First-principles data

[r2SCAN+U+rVV10] CsY5CoI8 (cesium yttrium cobalt iodide) [P4/m]: largest site-resolved magnetic moment = 1.53 Bohr magnetons, J_s = 0.00 T, FM stabilisation energy against the most favourable competing order = -102 meV per magnetic atom
[HSE] Sc2Se3 [Fddd]: theoretical E_g = 1.46 eV; vs experiment: band gap 2.13 eV
[r²SCAN] Ca3Sb2 (calcium antimonide) [I-43d]: volume per atom = 33.0 A^3/atom
[r2SCANh] Sr2Lu2O5 [Cmcm]: volume per atom = 14.8 A^3/atom
[r²SCAN] TiCoSn intermetallic [F-43m]: volume per atom = 17.4 A^3/atom; vs experiment: volume 17.97 Å³/atom (diffraction)
[r2SCAN+U] CoMnF6 (cobalt manganese fluoride) [P-1]: largest site-resolved magnetic moment = 3.23 Bohr magnetons, J_s = 0.00 T, FM stabilisation energy against the most favourable competing order = -86 meV per magnetic atom
[r2SCAN+U+rVV10] CsCrBrCl2 [I4/mcm]: E_f = -1.67 eV atom⁻¹
[r2SCAN+rVV10] Sr2Fe2O5 (strontium iron oxide) [I4/mmm]: E_f = -2.32 eV atom⁻¹; vs experiment: Sr2Fe2O5 (Ima2): formation enthalpy -509.6 kcal/mol, or -2.455 eV/atom (298 K)
[r2SCAN+rVV10 with independent particles and G0W0's gap, at long wavelengths] Rb2Sn2O3 [I213], gap: G0W0, wavelength: 450, thickness: 500: long-wavelength refractive index (IPA) = 1.99, static birefringence Δn (IPA) = 0.000
[HSE] Mg4NiSiH4 [Amm2]: theoretical E_g = 0.92 eV
[r2SCAN+rVV10] CsCdAs (cesium cadmium arsenide) [Cmcm]: volume per atom = 32.9 A^3/atom
[r2SCAN+rVV10] Ba(OH)2·H2O [Imm2]: net magnetic moment μ = 0.00 μB/atom
[r²SCAN] Mg4Ni3O8 (magnesium nickel oxide) [I4/mmm]: density = 4.67 g cm⁻³, energy relative to the most stable decomposition products = -14 meV atom⁻¹, E_coh = 5.04 eV atom⁻¹
[HSE06+D3] Lu2ZnSe4 (lutetium zinc selenide) [Fd-3m]: theoretical E_g (direct) = 1.05 eV, density = 6.97 g cm⁻³, energy relative to the most stable decomposition products = 25 meV atom⁻¹
[r2SCAN+U] Ba2Ce2U3O11 (barium cerium uranium oxide) [R-3m]: volume per atom = 15.9 A^3/atom
[LDA] CaAl2O4 [P21/m], compare: mixture: LDA equilibrium volume = 9.99 A^3/atom, LDA formation energy = -3.437 eV atom⁻¹; vs experiment: CaAl2O4 (P21/c): volume 12.73 Å³/atom (diffraction), formation enthalpy -2327 kJ/mol (298 K)
[r2SCAN+rVV10] VMnNi6 intermetallic [Cmmm]: largest site-resolved magnetic moment = 3.39 Bohr magnetons, J_s = 0.52 T, absolute value of the spin polarization at E_F = 27 %, FM stabilisation energy against the most favourable competing order = 5.6 meV per magnetic atom
[GGA-PBE] SrMn2N2 (strontium manganese nitride) [P-3m1]: volume per atom = 13.2 A^3/atom
[r²SCAN] VClF2 [P4_2/mnm]: volume per atom = 14.9 A^3/atom
[GGA-PBEsol] CsBF4 [Pnma]: centre of gravity of the occupied Cs p-orbital PDOS = -3.50 eV, energy separation between the top of the Cs p band and the bottom of the next higher band = 1.25 eV
[r²SCAN] EuTaO3 (europium tantalum oxide) [Pm-3m]: volume per atom = 13.1 A^3/atom
[GGA-PBE] CePdGa6 intermetallic [P4/mmm]: density = 7.24 g cm⁻³, energy relative to the most stable decomposition products = -7 meV atom⁻¹, E_coh = 3.46 eV atom⁻¹, N(E_F) = 0.68 per eV per atom
[r²SCAN] Cs3TaTe5 (cesium tantalum telluride) [Cmc2_1]: volume per atom = 41.5 A^3/atom
[r2SCAN+U] CoAlCr2O6 (cobalt aluminum chromium oxide) [R3]: E_f = -2.31 eV atom⁻¹